Simulation summary

## 3R-niobium(IV) sulfide, 2D sheet, 2-layer slab
PBE+D3(BJ) results
mean nearest-neighbour distance: 2.468 Å
height difference Δz between the highest and lowest atoms: 9.074 Å
mean interlayer distance: 5.937 Å

## Ba2SrPbO in P4/mmm, Zr_Sr, 25% Zr-doped, under +3.6% (001) epitaxial strain
DFT (PBE) results
lattice constant a: 5.704 Å
lattice constant c: 5.060 Å
doped-site bond distance d_avg, averaged over the 2 nearest neighbours: 2.068 Å
volumetric strain based on volume per atom: -1.865 %

## FeNi2 in I4/mmm
EAM (force field) results
C44: 116.6 GPa

## B1 lithium hydride(110) slab, thickness t = 11.4 Å
DFT (PBE) results
specific surface energy: 0.73 J m⁻²

## ordered PbS0.5Se0.5(11-20) slab in R-3m, thickness t = 4.3 Å
DFT (LDA) results
calculated minimum direct band gap: 1.758 eV
measured: bulk PbS0.5Se0.5 (alloy, Fm-3m): band gap 0.33 eV (300 K)

## TiNiGe2 in Pmn21, (100) surface, 7.7 Å film
DFT (PBEsol) results
workfunction: 4.36 eV

## LiNbN2 in R-3m
MACE-MPA-0 (machine-learned potential) results
average volume per atom: 10.7 Å³/atom

## eta-Ta2N3(001) slab, thickness t = 8.1 Å
DFT (PBEsol) results
mean nearest-neighbour distance: 1.976 Å
slab thickness between the outermost nuclei: 7.689 Å
minimum distance between any two atoms: 1.848 Å

## FeB-type YNi in Pnma, (001) surface, 8.1 Å film
DFT (r2SCAN) results
remark: doubtful: it includes the strain energy of another functional's geometry
specific surface energy: 1.39 J m⁻²

## 3C-carborundum(110) slab in F-43m, 15.5-Å-thick slab passivated with hydrogen
PBE+D3 results
remark: doubtful: it includes the strain energy of another functional's geometry
surface formation energy with respect to the bulk and H2 molecules: 0.074 J m⁻²

## L12 Ni3Fe in Pm-3m
DFT (r2SCAN) results
net spin moment: 1.31 μ_B/atom
measured: saturation moment per atom 1.22 μB (single crystal, 300 K, atomically ordered, volume magnetization)

## CaMgO4 in P21/c
DFT (PBE) results
calculated bandgap: 3.57 eV

## TaWO4 in Cmmm, Cl_O (next to 2 Ta and 1 W), substitution level 1/16
DFT (PBEsol) results
remark: doubtful: the cell isn't fully relaxed
DOS within ~0.4 eV of E_F: 0.460 states/eV per atom

## TiNbAl6(010) slab in C2/m, thickness t = 3.8 Å
DFT (PBE) results
workfunction: 4.20 eV

## ordered Mo0.5W0.5Te2 in C2/m
rVV10 results
calculated largest spacing between adjacent energy levels near the Fermi level: 0.749 eV
calculated highest occupied to lowest unoccupied eigenvalue gap: 0.749 eV

## ordered Zr0.75Ti0.25N in Pm-3m, Mo_Ti, substitution level 1/4
DFT (PBE) results
DOS within ~0.4 eV of E_F: 0.403 states/eV per atom

## NiTi2 in Fm-3m, neutral B interstitial, 24-atom cell, Ni-rich
DFT (PBEsol) results
formation energy E_f: -0.95 eV

## MgGeTiSnO6 in R3
DFT (PBE) results
conduction-band effective mass: 0.74 m0

## Ge5As3 in Pm-3m, As_Ge× (next to 6 Ge), in the germanium-rich limit, using a cell of 32 atoms
PET-OMAD-S (machine-learned potential) results
formation energy E_f: -0.46 eV

## disodium selenide, film, in (110) orientation,, ≈10 Å thick, Na → Li substitution at the outermost Na sites
DFT (PBE) results
electron affinity χ: 2.98 eV

## ordered Sn0.5Ge0.5N(010) slab in Ima2, thickness t = 7.7 Å
optB88-vdW results
specific surface energy: 1.11 J m⁻²

## ScGe2SbTe5 in P3m1, Vac_Sb×, simulation box of 36 atoms
r²SCAN+rVV10 results
average outward movement of the atoms coordinating the defect site: -0.070 Å
largest displacement magnitude among host-lattice atoms: 0.266 Å

## NaCl-type stannous selenide
PET-OMAD-S (machine-learned potential) results
average volume per atom: 26.3 Å³/atom
measured: volume 27.27 Å³/atom (diffraction)

## InAl3C3 in P-6m2, As substituting for C (4-fold site), 1 in 12
SCAN results
remark: doubtful: it includes the strain energy of another functional's geometry
ΔE_sub: -1.00 eV

## TiSn3S7Se, 2D sheet
DFT (PBE) results
lattice constant a: 7.352 Å
lattice constant b: 12.75 Å
height difference Δz between the highest and lowest atoms: 3.054 Å

## hexagonal Na3Sb in P63/mmc, (0001) surface, 19.1 Å film
SCAN results
remark: doubtful: it includes the strain energy of another functional's geometry
specific surface energy: 0.31 J m⁻²

## CeMn2Ge2 in I4/mmm, neutral Ce-on-Mn antisite, 25-atom cell
DFT (PBEsol) results
DOS within ~0.4 eV of E_F: 1.561 states/eV per atom
maximum atom-resolved spin moment: 1.983 μ_B

## Mo3ReS8 in Pmm2, neutral S vacancy (site 4 of 4), 24-atom cell
r²SCAN+D3(BJ) results
average outward movement of the atoms coordinating the defect site: 0.055 Å
largest displacement magnitude among host-lattice atoms: 0.165 Å

## ordered Sn0.4Ge0.6S0.4Te0.6(010) slab in Cm, thickness t = 8.3 Å
DFT (PBEsol) results
electron affinity χ: 3.97 eV

## zirconium(IV) oxide(100) slab in P42/nmc, thickness t = 3.6 Å
DFT (r2SCAN) results
electron affinity χ: 2.36 eV
measured: ZrO2 (phase not stated): electron affinity 2.5 eV

## ordered Ta0.25Nb0.75N in C2, Nb_Ta×, simulation box of 32 atoms
DFT (PBEsol) results
average outward movement of the atoms coordinating the defect site: 0.011 Å
largest displacement magnitude among host-lattice atoms: 0.013 Å

## CrB-type YGe(010) slab, thickness t = 5.4 Å
DFT (PBEsol) results
specific surface energy: 1.11 J m⁻²